Simulation summary

With AMSET without the carriers' screening of phonons (r2SCAN's bands fitted to HSE06's, with spin-orbit coupling), we obtain for MgZn4Te5 (I-4) (temperature: 900, bands: hse06, carriers: holes, doping: 19) a Seebeck coefficient calculated with AMSET at 900 K and a hole concentration of 10¹⁹ cm⁻³ of 434 μV K⁻¹, an AMSET power factor S²σ at optimal hole doping at 900 K of 16.1 μW/(cm K²), a peak thermoelectric power factor (PF) for holes along the most favorable axis calculated with AMSET at 900 K of 16.7 μW/(cm K²), a ratio of the maximum p-type power factor along the best axis to the worst-axis power factor at the same carrier concentration (AMSET, 900 K) of 1.1 and a maximum p-type thermoelectric figure of merit at 900 K (assumed κ_L) of 0.86. With r2SCAN+rVV10, we obtain for ScTiNi2Sn2 (R3m) a volume of 18.0 A^3/atom. With r2SCAN+rVV10, we obtain for CdZn4Se5 (I-4m2) a net magnetic moment μ of 0.00 μ_B/atom. With DFT-r2SCAN, we obtain for a (001)-oriented surface of PbGe3 (P-4m2) a surface energy γ of 0.66 J m⁻². Calculations on Sr3(BO3)2 (Pnnm) (temperature: 300) with DFT-r2SCAN yield a r2SCAN-BTE phonon thermal conductivity at room temperature, maximised over all directions of 3.15 W/(m·K), a mean κ_lat at room temperature with no phonon–isotope scattering (r2SCAN phonon BTE) of 3.24 W/(m·K), a four-phonon scattering rate of heat-carrying phonons normalized to their total rate at room temperature (Boltzmann equation, r2SCAN functional) of 8.0 %, a MFP below which phonons contribute 50% of κ_lat at room temperature (r²SCAN, BTE) of 17.6 nm, a phononic thermal conductivity κ_ph parallel to the crystallographic a axis at room temperature from the BTE at the r2SCAN level of 2.95 W/(m·K) and a component of the lattice thermal conductivity tensor along b at room temperature (DFT-r2SCAN, BTE) of 3.10 W/(m·K). Calculations on Pd4Cu3 (C2/m) with DFT-r2SCAN yield a calculated E_gap of 0.00 eV. With r2SCAN+U, we obtain for Li4Ni3Ti3Sb2O16 (P1) a calculated E_gap of 1.70 eV. With DFT-r2SCAN, we obtain for a (001)-oriented surface of SmPdSb2 (P4/nmm) a surface energy γ of 0.78 J m⁻². Calculations on Ti6Si2B (P-62m) with phonons alone in r2SCAN, at 300 K yield an electronic mean free path ℓ at room temperature calculated with r²SCAN of 6.6 nm. Calculations on a (11-2)-oriented surface of LiCaMgSiN3 (C2/m) with DFT-r2SCAN yield a surface energy γ of 1.23 J m⁻². Calculations on Hf2TiO6 (C2/c) (temperature: 300) with DFT-r2SCAN yield a r2SCAN BTE lattice thermal conductivity along c at room temperature of 5.66 W/(m·K). Calculations on Ti3TaC4 (Pm-3m) with Ziman's formula (on r2SCAN's electron-phonon coupling, with PBEsol's spin-orbit correction) yield a relative increase in electron-phonon resistivity with temperature at room temperature in r²SCAN (spin-orbit correction included, if any) of 0.502 % per K. With DFT-HSE06, we obtain for Zn2MoO4(SeO3) (P21) a volume of 14.4 A^3/atom. In the lab, it shows a volume of 13.87 Å³/atom (293 K, diffraction). Calculations on YCo4B (P6/mmm) with DFT-r2SCAN yield a volume of 12.3 A^3/atom. As measured, YCo4B (P6/mmm) has a volume of 12.54 Å³/atom (diffraction). Calculations on Li4TiO4 (Cmcm) with DFT-r2SCAN yield a volume of 9.9 A^3/atom. With DFT-r2SCAN, we obtain for NaInSn2 (P212121) a net magnetic moment μ of 0.00 μ_B/atom. Calculations on Ir2SnSi (Pmmn) with DFT-r2SCAN yield a density ρ of 13.15 g/cm³, an energy above the lowest-energy combination of other phases of 2 meV atom⁻¹, an E_coh of 6.08 eV/atom and a Fermi-level density of states of 0.25 per eV per atom. With Meep, on r2SCAN+rVV10, we obtain for AsSe2 (P-3m1) a WGP ER (λ = 248 nm) of 30.3 dB and a 248 nm transmittance as a wire-grid polarizer of 59 %. With r2SCAN with the coupling to phonons, we obtain for Ti2AlGe3 (Amm2) a γ (r2SCAN, with SOC correction if any) of 5.01 mJ/(mol K²). Calculations on Ca3BN3 (P4/mmm) with DD-r2SCANH yield a DD-r2SCANH minimum direct gap minus fundamental gap of 0.01 eV. With DFT-r2SCAN, we obtain for Zn5SeS4 (I-4m2) a heat of formation of -0.95 eV/atom. With DFT-r2SCAN, we obtain for MgPtO3 (R-3) a net magnetic moment μ of 0.00 μ_B/atom. Calculations on Sc2SiSe (I41/amd) (temperature: 600) with Boltzmann equation in r2SCAN (remark: without scattering by electrons; metallic, and in good metals electrons carry most of the heat; the lattice part leaves out scattering by electrons, so may be too high) yield an orientation-averaged phonon thermal conductivity at 600 K from r²SCAN Boltzmann transport calculations of 9.87 W/(m·K), a lattice thermal conductivity along the least conductive direction at 600 K (BTE, r2SCAN) of 7.64 W/(m·K) and a κ_L anisotropy (max/min) at 600 K from the r²SCAN phonon BTE of 1.44. With DFT-r2SCAN, we obtain for a (10-11)-oriented surface of RbTbTe2 (R-3m) a surface energy γ of 0.40 J m⁻². Calculations on Zr5Si4 (P41212) with DFT-r2SCAN yield a volume of 18.5 A^3/atom. Calculations on GaAl2Sb3 (Cc) (gap: HSE06, wavelength: 1550, thickness: 500) with r2SCAN with independent particles and HSE06's gap yield a difference in optical absorption threshold between polarizations of 0.01 eV, an optical absorption coefficient α at 1550 nm of 0.00 per μm, a maximum theoretical power conversion efficiency (PCE) of a solar absorber layer 500 nm thick of 21.4 % and an IPA optical dielectric constant of 10.86. With DFT-r2SCAN, we obtain for RaVS3 (Cmc21) a density ρ of 5.10 g/cm³, an energy above the lowest-energy combination of other phases of 0 meV atom⁻¹ and an E_coh of 4.64 eV/atom. Calculations on In3Se2 (R-3m) with r2SCAN+rVV10, for the best-conducting or the mean polarisation yield a photon energy at which the interband ε_2 reaches 1 for the best-conducting or the mean polarization of 0.36 eV. With a fit to the RPA's screening (on r2SCAN's bands), we obtain for SrAg2GeS4 (I222) a screening parameter μ of 1.27 Å⁻¹. Calculations on a (01-12)-oriented surface of Ag4Sn3Se8 (R-3m) with r2SCAN+rVV10 yield a surface energy γ of 0.42 J m⁻². Calculations on Ce3Pt3Sb4 (I-43d) with r2SCAN+rVV10 yield a phononic thermal conductivity κ_ph parallel to the crystallographic a axis at room temperature from the BTE at the r2SCAN level of 2.51 W/(m·K), a component of the lattice thermal conductivity tensor along b at room temperature (DFT-r2SCAN, BTE) of 2.51 W/(m·K), a r2SCAN BTE lattice thermal conductivity along c at room temperature of 2.51 W/(m·K), a MFP below which phonons contribute 50% of κ_lat at room temperature (r²SCAN, BTE) of 56.2 nm, a mean κ_lat at room temperature with no phonon–isotope scattering (r2SCAN phonon BTE) of 2.61 W/(m·K) and a four-phonon scattering rate of heat-carrying phonons normalized to their total rate at room temperature (Boltzmann equation, r2SCAN functional) of 4.0 %. With an index that was given by hand, we obtain for CuSn2As3 (Cc) (gap: HSE06, wavelength: 365, period: 100, width: 30, height: 150) (remark: with an index that was given by hand) a WGP ER (λ = 365 nm) of 29.8 dB, a 365 nm transmittance as a wire-grid polarizer of 65 %, a Re(ñ) of the film at 365 nm of 2.57 and an extinction coefficient κ of the film at a wavelength of 365 nm of 2.57.